Simulation summary

At the PBEsol on HSE06 bands + spin-orbit coupling level, cristobalite-type BPO4 (I-4) (at 4 GPa) (remark: doubtful) shows a mobility of electrons parallel to the c axis at room temperature of 217.8 cm2/V·s.

At the GGA-PBE level, cubic boron arsenide (+1.6% biaxial strain in the (111) plane, other dimensions held) shows a directionally averaged hole effective mass (harmonic mean) of 0.232 m_0.

In the lab, unstrained Cu2Al3 (P-3m1) shows a = 4.106, c = 5.094 Å (powder). According to GGA-PBEsol, Cu2Al3 (P-3m1) (-1% biaxial strain in the (0001) plane) has an a-axis length of 4.057 angstrom, a unit cell dimension c of 5.005 angstrom, a calculated density of 4.843 g/cm^3, an average nearest-neighbor distance of 2.456 angstrom, a minimum first-shell coordination distance d_min of Al of 2.452 angstrom and a longest Al–neighbour distance in the first coordination sphere of 2.928 angstrom.

According to GGA-PBEsol, MgAg2In (#225) has a near-Fermi-level density of states (DOS, window half-width ≈ 0.2 eV) of 0.208 states/eV per atom, an average Fermi velocity of 13.83 10⁵ m/s, a polycrystalline shear modulus in the Voigt-Reuss-Hill approximation of 25.07 GPa, a Young's modulus E in the Hill approximation of 68.36 GPa, a C11 of 91.87 GPa and a C12 of 79.36 GPa.

In experiments on ZnO (P63mc), the hole mass is 0.59 m_e (overall value) and the Young's modulus is 120 GPa (303 K). In experiments on ZnO (zincite, P63mc), the shear modulus is 46.8 GPa (single crystal, 298 K). At the GGA-PBEsol level, rocksalt zinc oxide shows a directionally averaged hole effective mass (harmonic mean) of 0.756 m_0, a polycrystalline shear modulus in the Voigt-Reuss-Hill approximation of 69.26 GPa, a Young's modulus E in the Hill approximation of 185.0 GPa, a C11 of 257.5 GPa and a C12 of 151.9 GPa.

When InTe (Fm-3m) is measured, the volume is 29.22 Å³/atom (diffraction). At the PBEsol+D3 level, InTe (Fm-3m) shows a volume per atom of 28 Å³/atom.

According to GGA-PBE, ScInYN3 (#156) has a CBM effective mass of 0.47 m_0.

Experiment gives MgBe2N2 (P-3m1) at ambient pressure a = 2.955, c = 5.088 Å (diffraction). At the GGA-PBEsol level, MgBe2N2 (#164) (at 1.5 GPa) shows an a-axis length of 2.932 angstrom, a unit cell dimension c of 5.052 angstrom, a calculated density of 3.105 g/cm^3, an average nearest-neighbor distance of 1.847 angstrom, a minimum first-shell coordination distance d_min of Mg of 2.196 angstrom and a longest Mg–neighbour distance in the first coordination sphere of 2.196 angstrom.

According to GGA-PBEsol, CdZn2S3 (I-4m2) has a volume per atom of 21 Å³/atom.

At the GGA-PBEsol level, ScInAl2N4 (#99) (on the lattice of ScGaAl2N4) (remark: doubtful: the gap is so narrow that the bands may be inverted) shows a CBM effective mass of 0.21 m_0.

According to PET-OMat-S (machine-learned potential), K4BeSb2 (#166) has a bulk modulus of 13 GPa.

Measurements on ZrO2 (tetragonal, P42/nmc) find a smallest direct gap of 5.87 eV (film, nanostructure, 5 nm layers in Al2O3 nanolaminate, Al2O3 absorption subtracted, optical transmission and reflection). According to HSE06@PBE, t-zirconia has a calculated lowest direct bandgap of 6.191 eV.